First-principles data

compound, symmetry, system, lab value, functional, remark, result
NbMoO5, "Amm2, #38", +1.2% biaxial strain in the (001) plane, -, GGA-PBEsol, -, longest Nb–neighbour distance in the first coordination sphere 2.013 Å; out-of-plane strain normal to (001) -1.074 %
GaAlPSb, "P3m1, #156", -, -, GGA-PBE, -, volume 25.2 Å3/atom
TaNb3Co12, "Pmm2, #25", -3.6% uniaxial strain along [010], -, GGA-PBEsol, -, volume 11.4 Å3/atom
Hg2SnS2Te, "Imm2, #44", -, -, GGA-PBEsol, -, formation energy per atom -0.19 eV per atom
Li2IrIn, "F-43m, #216", -, Li2IrIn (Fm-3m): volume 17.01 Å³/atom (diffraction), GGA-PBEsol, -, volume 15.2 Å3/atom
spinel CdCr2S4, -, spins ferromagnetic, "CdCr2S4 (normal cubic spinel, Fd-3m): ordered moment 3 μB (single crystal, for Cr, 2 K, SQUID magnetometry)", PBEsol+U, -, max. atomic spin moment ms 3.161 μB
RuPdNiSi6, "P3m1, #156", -, -, RPBE, -, mean density of states in a window of roughly ±0.2 eV centred on EF 0.277 states/eV per atom
SrPtIn2, Cmcm, -, -, PET-MAD-S 1.6 (machine-learned potential), -, volume 24.7 Å3/atom
GaAlNSb, P3m1, -, -, LAK, doubtful, Fermi-surface average of vF 5.672 10⁵ m/s
Ge, Ia-3, +3% biaxial strain in the (110) plane, -, GGA-PBEsol, -, mean density of states in a window of roughly ±0.2 eV centred on EF 0.210 states/eV per atom; E(ε) − E(0) 14.99 meV per atom; avg. in-plane stress (+ = tension) 3.656 GPa
LiNbO3, "R3m, #160", -, "LiNbO3 (R3c): volume 10.61 Å³/atom (293 K, diffraction)", GGA-PBEsol, -, volume 12.3 Å3/atom
Hf3ZrC2N2, C2/m, +1.2% biaxial strain in the (001) plane, -, PET-OMat-S (machine-learned potential), -, E(ε) − E(0) 5.486 meV per atom; avg. in-plane stress (+ = tension) 5.903 GPa
SnGeN2, "P-6m2, #187", -, -, SevenNet-l3i5 (machine-learned potential), doubtful: it includes the strain energy of another functional's geometry, formation energy per atom 0.66 eV per atom
YScInN3, "P3m1, #156", +1.2% shear strain between [11-20] and [0001], -, AM05, -, calculated Eg^dir 2.000 eV
Ru3Ir, "Imm2, #44", -1.6% biaxial strain in the (100) plane, -, GGA-PBEsol, -, a-axis length 2.729 Å; b lattice parameter 8.403 Å; unit-cell edge length c 4.603 Å; ρ 15.59 g/cm3; average nearest-neighbor distance 2.607 Å; minimum first-shell distance around Ru 2.605 Å
cubic SrF2, -, +2% biaxial strain in the (110) plane, "unstrained SrF2 (Fm-3m): static permittivity 6.5 (300 K, 500 Hz to 100 GHz)", GGA-PBEsol, -, static εr 7.6